DFT results

We ran r2SCAN meta-GGA on a neutral missing yttrium atom (next to 1 Bi, 7 Mg and 6 Y) in Mg5Y6Bi (No. 71) (24-atom cell, from the pure elements) and found that its energy of formation is 1.61 eV.
We ran optPBE-vdW on TiCoGe2 (100) (No. 129) (7.4 Å film) and found that its E_vac − E_F is 4.49 eV.
We ran SG4 on a (001) surface slab of Ca4LaSe5 (about 15 Å thick ({100} on the underlying cubic axes), with Zn for the outermost Ca) and found that its calculated energy gap is 0.00 eV.
We ran HSE06 hybrid DFT on thallium incorporated on the tin sublattice in Cd3SnSe4 (No. 121) (1 in 4) (remark: doubtful: it includes the strain energy of another functional's geometry) and found that its ΔE_sub is 0.02 eV.
We ran vdW-DF2 on indium incorporated on the gold sublattice in CaAuZn3 (No. 15) (1 in 6) (remark: doubtful: it includes the strain energy of another functional's geometry) and found that its ΔE_sub is 1.22 eV.
We ran HSE06 hybrid DFT on Rh2AgSi (110) (No. 123) (4.0 Å film) and found that its E_vac − E_F is 4.77 eV.
When hexagonal delafossite ScCuO2 is calculated with DFT (PBEsol), the unit cell dimension a is 3.203 Å and the lattice parameter c is 11.28 Å. Experimentally, it has a = 3.223, c = 11.413 Å.
When AgRhF4 (No. 65) is calculated with HSE06 hybrid DFT, the calculated width of the largest electronic gap close to E_F is 2.705 eV and the calculated energy gap between occupied and unoccupied states is 2.705 eV.
When KTcO3 (001) (No. 11) (6.5 Å film) is calculated with DFT (PBEsol), the surface energy per unit area is 0.13 J/m².
When RbKBi2O4 (No. 5) is calculated with HISS+SOC, the conduction-band effective mass is 0.82 m_0.
We ran DFT (PBEsol) on a neutral missing cobalt atom (next to 4 Co and 8 Ni) in CoNi (No. 59) (24-atom cell, Ni-rich) and found that its energy of formation is 1.82 eV.
When fluorine incorporated on the nitrogen sublattice (next to 6 Ta) in Ta2VN3 (No. 187) (1 in 12) is calculated with DFT (PBEsol), the electronic DOS in a window of about ±0.4 eV centered on the Fermi energy is 0.298 states/eV per atom.
When a neutral missing antimony atom (site 1 of 5) in In6AsSb5 (No. 99) (24-atom cell) is calculated with rMS-RPBEl, the electronic DOS in a window of about ±0.4 eV centered on the Fermi energy is 0.434 states/eV per atom.
We ran HSE06 hybrid DFT on a neutral missing oxygen atom (next to 1 Hf and 2 Sn) in HfSnO4 (No. 113) (24-atom cell) and found that its calculated width of the largest electronic gap close to E_F is 2.355 eV and its calculated energy gap between occupied and unoccupied states is 2.355 eV.
When V5Cr4 (110) (No. 139) (6.1 Å film) is calculated with HSEsol, the electronic DOS in a window of about ±0.2 eV centered on the Fermi energy is 0.747 states/eV per atom.
When a neutral antimony antisite on the germanium site in GST124 (GeSb2Te4) (No. 55) (28-atom cell) is calculated with r2SCAN+rVV10, the average outward displacement of the defect's nearest neighbors is 0.091 Å and the maximum host-atom displacement Δr_max is 0.150 Å.
When La2OS2 (Cmc21) is calculated with DFT (PBEsol), the lowest ω_opt(Γ) (< 0 if imaginary) is 76.34 cm⁻¹.
When Pt2BiSe3 (R-3m) is calculated with r2SCAN+D3(BJ), the unit cell dimension a is 7.453 Å and the lattice parameter c is 17.09 Å.
We ran r2SCAN meta-GGA on a neutral missing lithium atom (next to 4 Li and 4 Tl) in Li3Tl (No. 225) (32-atom cell) and found that its average outward displacement of the defect's nearest neighbors is -0.168 Å and its maximum host-atom displacement Δr_max is 0.350 Å.
When oxygen incorporated on the sulfur sublattice in Ga2S2Te (No. 109) (1 in 16) is calculated with M08-SO, the calculated width of the largest electronic gap close to E_F is 4.996 eV and the calculated energy gap between occupied and unoccupied states is 4.996 eV.
When phosphorus incorporated on the oxygen sublattice (1-fold site) in RbInW2O8 (No. 164) (12.5% P) is calculated with HLE17, the net magnetic moment of the simulation cell (spin only) is 0.997 Bohr magnetons and the maximum spin magnetic moment on a single atom is 0.482 Bohr magnetons.
When the (110) surface of Sr3CaS4 (P4/mmm) (11.8 Å film) is calculated with HSE06 hybrid DFT, the electron affinity χ is 1.67 eV.
We ran HSE06 hybrid DFT on a neutral tantalum antisite on the tungsten site in Ta2WMoC4 (No. 156) (32-atom cell) and found that its electronic DOS in a window of about ±0.4 eV centered on the Fermi energy is 0.414 states/eV per atom.
We ran DFT (PBEsol) on Nb2V3W3 (No. 65) and found that its electronic DOS in a window of about ±0.4 eV centered on the Fermi energy is 1.054 states/eV per atom, its polycrystalline shear modulus in the Voigt-Reuss-Hill approximation is 57.99 GPa, its Hill Young's modulus E_H is 160.7 GPa, its ω_max(Γ) of the simulation cell is 297.8 cm⁻¹, its mixing energy relative to V5W3 and Nb5W3 in the Cmmm structure is 39.19 meV/atom and its Hill-averaged Poisson ratio is 0.386.
When cesium incorporated on the potassium sublattice in KGaH (No. 12) (1 in 24) is calculated with r2SCAN meta-GGA, the ΔE_sub is 0.24 eV.
We ran DFT (PBEsol) on gold incorporated on the nickel sublattice in CrPt2Ni (No. 119) (1 in 8) and found that its unit cell dimension a is 3.735 Å, its lattice parameter c is 7.704 Å, its mean distance between the dopant and its 12 nearest neighbours is 2.725 Å and its relative change in mean atomic volume is 1.755 %.
We ran PBEsol+D3 on silver incorporated on the aluminum sublattice (6-fold site) in brownmillerite-type dicalcium aluminate (12.5% Ag) and found that its calculated width of the largest electronic gap close to E_F is 2.553 eV and its calculated energy gap between occupied and unoccupied states is 1.052 eV.
We ran DFT (PBEsol) on ZrNiGe (10-10) (No. 186) (10.6 Å film) and found that its electronic DOS in a window of about ±0.2 eV centered on the Fermi energy is 0.700 states/eV per atom.
When Ir5Rh4 (001) (No. 71) (22.8 Å film) is calculated with r2SCAN+D3(BJ)-ATM+SOC (remark: doubtful: it includes the strain energy of another functional's geometry), the surface energy per unit area is 3.29 J/m².
When Hf3ZrN2 (C2/m) is calculated with HSE06 hybrid DFT, the electronic DOS in a window of about ±0.4 eV centered on the Fermi energy is 0.498 states/eV per atom.
When Cd5S3Se2 (010) (No. 8) (4.2 Å film) is calculated with optB88-vdW (remark: doubtful: it includes the strain energy of another functional's geometry), the surface energy per unit area is 0.47 J/m².
We ran MACE-MPA-0 (machine-learned potential) on copper incorporated on the silver sublattice (10-fold site) in Ba5Ag3 (No. 69) (1 in 12) and found that its ΔE_sub is 0.77 eV.